rocksalt bismuth monoselenide
functional: LDA
remark: doubtful
average v_F: 9.996 10⁵ m/s

Mo3Pt (Pm-3m, No. 221)
functional: PBE
formation enthalpy: -0.1 eV per atom

HgZnSeTe (R3m, No. 160), ε_biax = -3% in the (10-10) plane
functional: r²SCAN
E_strain: 13.15 meV/atom
average in-plane normal stress (+ tensile, − compressive): -2.264 GPa

TaNb2AsO10 (Pm), at 2.5 GPa
functional: HSE06@PBE
calculated E_g: 3.1 eV

CuAu-type IrNb
functional: PW91
average DOS within approximately ±0.4 eV of the Fermi level: 0.846 states/eV per atom

C54-titanium disilicide, under uniaxial strain of -1% in the [001] direction
functional: PBE
a: 4.818 angstrom
unit cell dimension b: 8.271 angstrom
c: 8.472 angstrom
ρ: 4.094 g cm⁻³
average nearest-neighbor distance: 2.525 angstrom
minimum first-shell distance around Si: 2.518 angstrom
measured: TiSi2 (Fddd): a = 4.8, b = 8.27, c = 8.55 Å (quoted from Rosenkranz and Frommeyer, on the paper's own axes); unstrained TiSi2 (orthorhombic, Fddd): density = 3.9 g/cm³

WMoSSe3 (P3m1, No. 156)
functional: MACE-MPA-0 (machine-learned potential)
remark: doubtful: it includes the strain energy of another functional's geometry
formation enthalpy: -0.6 eV per atom

Pd2NiSi6 (Immm)
functional: optB88-vdW
formation enthalpy: -0.1 eV per atom

RuCo2NiSi8 (R3m, No. 160)
functional: PBEsol
average DOS within approximately ±0.4 eV of the Fermi level: 0.322 states/eV per atom

AuCuSn2 (P-3m1, No. 164), ε_biax = -1.6% in the (0001) plane
functional: PBE
volume: 21 Å3/atom

Ge2SiN4 (Cc, No. 9), pressurized to 8 GPa
functional: PBE+D3(BJ)
remark: doubtful
hole effective mass m_h* harmonically averaged over directions: 1.299 m_e

Pb3Se2Te (C2/c), -0.8% biaxial strain in the (100) plane
functional: MACE-MPA-0 (machine-learned potential)
E_strain: 0.712 meV/atom
average in-plane normal stress (+ tensile, − compressive): -0.448 GPa

Nb2PbS (Imm2, No. 44)
functional: PBEsol
volume: 19 Å3/atom

YSn2Pb (P4/mmm, No. 123)
functional: PBE
volume: 27 Å3/atom

cubic perovskite SrTaO3
functional: SevenNet-l3i5 (machine-learned potential)
volume: 13 Å3/atom

fct iron platinum
functional: LDA (VWN)
remark: doubtful: it includes the strain energy of another functional's geometry
total energy with respect to the CsCl structure type: -217.1 meV/atom